Formula & Space group & Method & Bulk modulus [GPa] & expt. \\
\hline
intermetallic LuPdGa & Pnma & r²SCAN & 112 & - \\
delafossite CuScO2 & R-3m & r²SCAN & 150 & - \\
silver zinc indium telluride (AgZnInTe3) & Cm & r²SCAN & 44 & - \\
magnesium tin oxide (MgSn2O5) & Cc & r²SCAN & 164 & - \\
intermetallic Ti3MoRh & Cmcm & r²SCAN & 140 & - \\
intermetallic TaPd9Sn2 & P4/mmm & r²SCAN & 180 & - \\
lithium scandium oxide (LiScO2) & I41/amd & r²SCAN & 131 & - \\
Ag2TeSe2 & Cmc21 & r2SCAN+rVV10 & 22 & - \\
cesium magnesium tin phosphide (Cs2Mg3SnP4) & Ibam & r²SCAN & 27 & - \\
InTe5 & Cm & r2SCAN+rVV10 & 42 & - \\
intermetallic Zr2Mn3Ni & P63/mmc & r²SCAN & 108 & - \\
Ru7B3 & P63mc & r²SCAN & 313 & - \\
scandium tantalum germanide (ScTaGe) & I4/mmm & r²SCAN & 125 & - \\
Zr4NiRu3 & Im-3m & r²SCAN & 179 & - \\
MgBe2Se3 & Cmc21 & r2SCAN+rVV10 & 69 & - \\
Sr2ZnO3 & C2/c & r²SCAN & 91 & - \\
Nb2Cr2C3 & C2/m & r²SCAN & 229 & - \\
intermetallic Zr6CdTl & Fm-3m & r²SCAN & 99 & - \\
magnesium vanadium oxide (Mg5VO6) & C2/m & r2SCAN+U & 170 & - \\
SiS2 & P42/nmc & r2SCAN+rVV10 & 37 & - \\
Ra2Y2O5 & Pbam & r²SCAN & 87 & - \\
RaCo2(PO4)2 & P-3 & r2SCAN+U & 74 & - \\
MgMnO4 & Cmcm & r²SCAN & 71 & - \\
Ca3Al2Si2 & Immm & r²SCAN & 53 & - \\
ilmenite-type TiSnO3 & R-3 & r2SCAN+U+rVV10 & 44 & bulk modulus = 23 GPa (synchrotron powder diffraction in a diamond anvil cell to 19 GPa) \\
intermetallic ZrMn6Ga2Sn4 & P6/mmm & r²SCAN & 83 & - \\
strontium manganese bismuth fluoride (SrMnBiF) & P4/nmm & r²SCAN & 46 & - \\
Sb8Te9 & R-3m & r²SCAN & 23 & - \\
pyrite-type RhSe2 & - & r²SCAN & 123 & - \\
Zn2SiTe4 & I-42m & r2SCAN+rVV10 & 36 & - \\
Ag2HgGeTe4 & I-42m & r2SCAN+rVV10 & 46 & - \\
neodymium indium carbide (Nd3InC) & Pm-3m & r²SCAN & 67 & - \\